Calculated properties

Ca5O6Sr (space group C2/m) by DFT-r2SCAN → static dielectric constant ε0 15
AlGa3S4Se4Sr2 (space group Pm) by DFT-PBEsol → static dielectric constant ε0 10
NaCuC2 (space group P4/mmm), +0.5% uniaxial strain along [100] by r²SCAN+D4 (remark: doubtful) → static dielectric constant ε0 6
Ca2SbI (space group R-3m) by DFT-PBEsol → static dielectric constant ε0 14
B1 lead monotelluride by DFT (LDA) (remark: doubtful) → static dielectric constant ε0 155; vs observed: static permittivity = 400 (Lyddane-Sachs-Teller relation with measured phonon frequencies)
F2MgSSr (space group P4mm) by DFT-PBEsol → static dielectric constant ε0 8
Mg2GeSiAs4 (space group I-4) by DFT-PBEsol (remark: doubtful) → static dielectric constant ε0 13
wolframite-type scandium orthotantalate by r²SCAN+D3(BJ) → static dielectric constant ε0 22
CuOTeY (space group P4/nmm) by DFT-PBEsol → static dielectric constant ε0 20
BiInS3 (space group R-3) by DFT-r2SCAN → static dielectric constant ε0 30
As2BrClSr4 (space group P2/m) by DFT-PBEsol (remark: doubtful) → static dielectric constant ε0 15
Cd2YAsO6 (space group R3) by DFT-PBEsol → static dielectric constant ε0 21
AsCdScSe (space group R3m) by DFT-r2SCAN → static dielectric constant ε0 11
KScS2 (space group R-3m) by DFT-PBEsol → static dielectric constant ε0 14
InAl4Sb5 (space group Imm2), -1.5% biaxial strain in the (001) plane by DFT-r2SCAN → static dielectric constant ε0 12
AlIrLiTa (space group F-43m) by DFT-PBEsol → static dielectric constant ε0 33
Cd2O8Zr3 (space group C2/m), -2.4% uniaxial strain along [001], other dimensions held by DFT-r2SCAN → static dielectric constant ε0 17
phenacite-type trigermanium tetranitride by DFT-PBEsol → static dielectric constant ε0 10; vs observed: Ge3N4 (phase not stated): static permittivity = 6.5 (film)
CaCl4Fr2 (space group I4/mmm) by DFT-PBEsol → static dielectric constant ε0 9
Rb2HfCl6 (rubidium hexachlorohafnate) (space group R-3) by DFT-PBEsol → static dielectric constant ε0 9
Y2SiMoO8 (space group I-4), -1.2% biaxial strain in the (001) plane by DFT-r2SCAN → static dielectric constant ε0 16
Ca6S8Ti (space group Fm-3m) by DFT-PBEsol → static dielectric constant ε0 16
K4Li3NaS2Se2 (space group Fmm2) by DFT-PBEsol → static dielectric constant ε0 9
RbScS2 (space group P63/mmc) by DFT-r2SCAN → static dielectric constant ε0 13